Calculated properties

| crystal | space group | system | experimental value | functional | result |
|---|---|---|---|---|---|
| fcc Ru | - | - | Ru (P63/mmc): volume = 13.57 Å³/atom (diffraction) | PET-OMAD-S (machine-learned potential) | volume per atom 13.4 Å^3/atom |
| γ-TiAl | P4/mmm, #123 | -1% uniaxial deformation along [110] | unstrained TiAl (phase not stated): resistivity = 48.5 μΩ cm (fused sample) | GGA-PBEsol | electron-phonon resistivity at 300 K 20.1 μΩ cm |
| CdZn₃O₄ | Cm, #8 | - | - | GGA-PBEsol | θD^el 322.5 K |
| ZnTe | F-43m | at 3 GPa | ZnTe (F-43m) at ambient pressure: shear modulus = 23.5 GPa, Young's modulus = 61.1 GPa, C12 = 40.7 GPa (300 K); ZnTe (cubic, F-43m) at ambient pressure: C11 = 71.3 GPa, C44 = 31.15 GPa (single crystal, 298 K, constant E) | GGA-PBEsol | Voigt–Reuss–Hill shear modulus 24.28 GPa; Young's modulus (Voigt–Reuss–Hill average) 64.82 GPa; c11 85.64 GPa; c12 55.13 GPa; c44 33.17 GPa |
| C15 LaPt2 | Fd-3m | - | volume = 19.63 Å³/atom (diffraction) | GGA-PBEsol | volume per atom 19.4 Å^3/atom |
| Hg₄Se₃S | P-43m, #215 | - | - | PET-OMAD-S (machine-learned potential) | excess enthalpy over a mechanical mixture of F-43m HgS and F-43m HgSe 3.173 meV atom⁻¹ |
| Al3P2N | Imm2 | - | - | DFT-LDA | volume per atom 16.1 Å^3/atom |
| wurtzite ZnS | - | - | ZnS (cubic, F-43m): hole mobility = 0.001 m²/(V s) (298 K); ZnS (phase not stated): electron mobility = 180 cm²/(V s) (300 K, high-purity), hole mobility = 10 cm²/(V s) (300 K, high purity), hole mobility = 10 cm²/(V s) (single crystal, 300 K); ZnS (wurtzite, P63mc): electron mobility = 165 cm²/(V s) (along c, drift mobility); ZnS (α, wurtzite, P63mc): electron mobility = 165 cm²/(V s) (in the basal plane) | PBEsol on HSE06 bands + spin-orbit coupling | orientation-averaged electron mobility at 300 K 457.1 cm2/V·s; electron mobility (⊥ c, 300 K) 449.9 cm2/V·s; electron mobility μe in the c direction at 300 K 471.5 cm2/V·s; μp at 300 K (isotropic average) 40.99 cm2/V·s; basal-plane μp at 300 K 45.98 cm2/V·s; μh along c at 300 K 31.01 cm2/V·s |
| In₂AlN₂As | I-4m2, #119 | - | - | GGA-PBEsol | c33 111.6 GPa; c44 26.70 GPa; isotropic Poisson ratio (VRH) 0.379; hardness (Vickers, empirical estimate) 4.384 GPa; vL (polycrystal) 5.011 km/s; aggregate shear-wave velocity VS 2.212 km/s |
| ZnO | - | (0001) plane strained biaxially by -2.25% | unstrained ZnO (P63mc): band gap = 3.4 eV (0 K) | HSE06@PBE | calculated Eg (direct) 2.559 eV |
| Y₃ZrB₈ | P6/mmm, #191 | - | - | PET-OMAD-S (machine-learned potential) | c44 170.3 GPa; largest normal-mode wavenumber at the simulation cell's Brillouin-zone center 698.0 cm^-1; excess enthalpy over a mechanical mixture of P6/mmm YB₂ and P6/mmm ZrB₂ 6.068 meV atom⁻¹; isotropic Poisson ratio (VRH) 0.139; vL (polycrystal) 8.370 km/s; aggregate shear-wave velocity VS 5.422 km/s |
| rutile-type SiO₂ | - | at a pressure of 16 GPa | SiO2 (stishovite, P42/mnm) at ambient pressure: bulk modulus = 314 GPa (isothermal) | DFT-LDA | incompressibility 386 GPa |